PET-OMAD-S (machine-learned potential) run on AlCdZr4C2 (space group No. 187), biaxially strained by +0.75% in the (0001) plane finished: atomic volume = 18 Å^3/atom
WC run on Hg2BaAs2 (space group No. 139), uniaxially strained by -2.4% along [110] finished: atomic volume = 25 Å^3/atom
DFT-PBE run on OsMoTa2 (space group No. 225) finished: atomic volume = 16 Å^3/atom
SevenNet-0+D3(BJ) (machine-learned potential) run on BiSb3SeTe5 (space group No. 8), biaxially strained by +2.4% in the (010) plane finished: atomic volume = 32 Å^3/atom
EAM (force field) run on Mo7Ta (space group No. 12), 4 GPa finished: atomic volume = 16 Å^3/atom
MEAM (force field) run on tetragonal AlPt3 (space group No. 127) (remark: doubtful) finished: atomic volume = 14 Å^3/atom
DFT (LDA) run on Al2AsSb (space group No. 156) finished: atomic volume = 25 Å^3/atom
PBE+D3(BJ) run on VMoS4 (space group No. 187) finished: atomic volume = 17 Å^3/atom
AM05 run on Zr3HfS8 (space group No. 215) finished: atomic volume = 20 Å^3/atom
DFT-PBE run on FeMnAs (space group No. 129) finished: atomic volume = 13 Å^3/atom; vs expt.: volume = 14.00 Å³/atom (diffraction)
PBEsol+D3 run on Ga2In2P3Sb (space group No. 38), biaxially strained by +3% in the (010) plane finished: atomic volume = 26 Å^3/atom
DFT-PBE run on WVC (space group No. 31), uniaxially strained by +0.8% along [100] finished: atomic volume = 12 Å^3/atom